DFT results

In the lab, CsBiF6 (R-3) shows a = 7.93, c = 8.274 Å (diffraction). Calculations on CsBiF$_{6}$ (cesium hexafluorobismuthate) (R-3) with DFT (PBE) yield a lattice constant a of 8.248 angstrom, a c-axis lattice parameter of 8.469 angstrom, a calculated density of 4.552 g/cm^3, a mean nearest-neighbour distance of 2.184 angstrom, a shortest F–X distance (X in the first shell) of 2.041 angstrom and a longest F bond length in the first coordination shell of 2.041 angstrom.
With r²SCAN+rVV10, we obtain for rosiaite-type nickel antimonate a lowest optical-branch frequency at the BZ center (negative for an imaginary mode) of 110.2 cm-1.
With PBE+U, we obtain for Tl$_{2}$NiAsO$_{4}$ (P2$_{1}$) a maximum spin magnetic moment on a single atom of 1.010 Bohr magnetons.
With DFT-LDA, we obtain for PbSn (F222) a near-Fermi-level density of states (DOS, window half-width ≈ 0.2 eV) of 0.530 states/eV per atom.